DFT results

Crystal & Space group & System & Method & Average volume per atom [Å3/atom] & experiment \\
\hline
inverse perovskite InNSc$_{3}$ & - & P = 6 GPa & hybrid DFT (HSE06) & 16.8 & InNSc3 (Pm-3m) at ambient pressure: volume = 17.60 Å³/atom (diffraction) \\
Xe (xenon) & P6$_{3}$/mmc, hexagonal & - & DFT-LDA & 50.1 & - \\
B-vanadium pentoxide & - & - & WC & 10.1 & V2O5 (Pmmn): volume = 12.91 Å³/atom (diffraction) \\
BaSnCuSe$_{3}$ (barium tin copper selenide) & P2$_{1}$/m, monoclinic & -2% (010) biaxial strain & DFT (PBEsol) & 25.5 & - \\
Ni$_{2}$CuSn intermetallic & Fm-3m, cubic & -2% (111) biaxial strain & HSEsol & 12.3 & unstrained Ni2CuSn (Fm-3m): volume = 13.05 Å³/atom (diffraction) \\
NbO$_{2}$ (niobium dioxide) & Fm-3m, cubic & - & DFT (r2SCAN) & 10.2 & NbO2 (I41/a): volume = 11.71 Å³/atom (diffraction) \\
Ba$_{5}$Bi$_{4}$ intermetallic & Cmce, orthorhombic & - & SevenNet-0+D3(BJ) (machine-learned potential) & 42.7 & - \\
Ag$_{5}$SeTe$_{2}$ & C2/c, monoclinic & -1.2% (001) biaxial strain & DFT (r2SCAN) & 25.8 & - \\
Sc$_{4}$RhAg$_{3}$ intermetallic & P4/mmm, tetragonal & - & PET-OMAD-S (machine-learned potential) & 18.5 & - \\
B$_{4}$Fe$_{3}$O$_{12}$Y & R32, rhombohedral & P = 16 GPa & hybrid DFT (HSE06) & 9.2 & - \\
AsSb & C2/m, monoclinic & - & r2SCAN+D3(BJ) & 26.0 & AsSb (R-3m): volume = 25.35 Å³/atom (diffraction) \\
MnRu$_{3}$ intermetallic & Pmmn, orthorhombic & -2.4% (001) biaxial strain & PET-OMat-S (machine-learned potential) & 12.7 & - \\
Cu$_{8}$Ge (copper germanide) & I4/mmm, tetragonal & P = 20 GPa & PET-MAD-S 1.6 (machine-learned potential) & 10.6 & - \\
Ti2MnRh2PdGa2 & P-4m2 & - & DFT (PBEsol) & 13.6 & - \\
AsO$_{8}$Sc$_{2}$V & I-4, tetragonal & [001] axis strained uniaxially by +1% & MACE-MPA-0 (machine-learned potential) & 10.9 & - \\
Au$_{2}$Pd$_{3}$NiIn$_{2}$ intermetallic & Amm2, orthorhombic & - & DFT (r2SCAN) & 16.2 & - \\
PdNi$_{5}$ intermetallic & C2/m, monoclinic & FM & DFT (PBEsol) & 11.2 & - \\
CsCl-type AlRe & - & - & OFR2 & 14.0 & - \\
AsCuNb$_{6}$P & P-6, hexagonal & +1.2% (0001) biaxial strain & DFT (PBEsol) & 16.3 & - \\
AlGaSSeTe & Pc, monoclinic & - & DFT (r2SCAN) & 28.8 & - \\
Ca$_{3}$Hf$_{2}$Te$_{7}$ (calcium hafnium telluride) & I4/mmm, tetragonal & - & DFT (r2SCAN) & 34.1 & - \\
CoGeSi & P6$_{3}$/mmc, hexagonal & - & DFT (PBEsol) & 14.1 & - \\
Rh$_{2}$NiAl$_{4}$ intermetallic & R-3m, rhombohedral & -4.5% (0001) biaxial strain & DFT (r2SCAN) & 13.5 & - \\
Al$_{2}$As$_{3}$In$_{4}$P$_{3}$ & P3m1, trigonal & - & GAM & 26.2 & - \\
C$_{14}$H$_{4}$Br$_{10}$ & P-1, triclinic & - & r2SCAN+D3(BJ) & 17.3 & volume = 17.65 Å³/atom (273 K, diffraction) \\
Ba$_{3}$BiAs$_{4}$ (barium bismuth arsenide) & Immm, orthorhombic & [001] axis strained uniaxially by +0.75% & DFT (r2SCAN) & 34.0 & - \\
AsSc$_{5}$Te$_{4}$ & Immm, orthorhombic & - & SCAN+rVV10 & 24.2 & - \\
C$_{12}$Cl$_{8}$N$_{4}$S$_{2}$ & C2/m, monoclinic & - & rVV10 & 16.4 & - \\
Pb$_{2}$CdBeTe$_{4}$ (lead cadmium beryllium telluride) & P3m1, trigonal & - & PET-OMat-S (machine-learned potential) & 37.2 & - \\
Hf2SnS5Te & P3m1 & +1.5% biaxial strain in the (0001) plane & rev-vdW-DF2 & 24.0 & - \\
ClCs$_{6}$F$_{3}$H$_{2}$ & Cm, monoclinic & - & hybrid DFT (HSE06) & 31.9 & - \\
Sr$_{2}$LuInTe$_{4}$ (strontium lutetium indium telluride) & P2/m, monoclinic & P2/m ordering, 46% unlike pairs & PET-OMat-S (machine-learned potential) & 35.2 & - \\